- YZrZn₂ [P4/mmm]: HSE06 bulk elastic modulus 83 GPa
- AlB₇N₈ [P3m1], +0.5% biaxial strain in the (0001) plane: GFN1-xTB (tight binding) strain energy 0.844 meV/atom, average in-plane stress (tensile positive) 4.091 GPa
- Ag₃NbSe₄ [P-43m]: r²SCAN0 calculated band gap 3.07 eV
- 4Hb-TaS₂: r2SCAN electronic DOS in a window of about ±0.4 eV centered on the Fermi energy 0.510 states/eV per atom
- ZnCd₄S₂Se₃ [R3m]: DSH+SOC calculated direct band gap 1.833 eV
- Y3In2Ag [P-3m1]: PBEsol calculated band gap 0.00 eV
- TaNb₃N₄O₄ [P1]: PBEsol highest Gamma-point phonon wavenumber of the calculated cell 804.2 cm^-1, ΔE_mix vs. P21/c TaNO and P21/c NbNO 0.097 meV/atom
- Cu₃AsSe₃S [R3m]: r2SCAN lowest zone-centre optic mode frequency (negative when imaginary) 64.46 cm^-1
- Ni₅Al₃ [Cmmm]: optB88-vdW (remark: without LO-TO splitting) highest Γ-point phonon frequency 395 cm^-1
- Cs2SnH6 [Fm-3m]: MGGAC hole effective mass (harmonic mean over directions) 1.588 m_e
- IrAl₃ [Pm-3n]: rVV10 calculated band gap 0.00 eV
- epsilon-Ti₂N: LDA electronic DOS in a window of about ±0.2 eV centered on the Fermi energy 0.485 states/eV per atom
- InAl₂As₂Bi [P3m1]: PBEsol+D3(BJ) lowest zone-centre optic mode frequency (negative when imaginary) 30.59 cm^-1
- TaNbMo₂ [Fm-3m]: rSCAN (remark: doubtful) electronic DOS in a window of about ±0.2 eV centered on the Fermi energy 0.615 states/eV per atom
- wurtzite MgSe, -1.2% biaxial strain in the (10-10) plane: r2SCAN strain energy 1.753 meV/atom, average in-plane stress (tensile positive) -0.872 GPa
- BaCu₂O₂ [I4₁/amd]: r2SCAN crystal density 5.978 g/cm³, ⟨dNN⟩ 1.987 angstrom, lattice constant a 5.729 angstrom, unit-cell parameter c 10.03 angstrom, mean distance d_avg of the 2 nearest atoms from the Cu site 1.825 angstrom [measured: a = 5.722, c = 10.064 Å (diffraction)]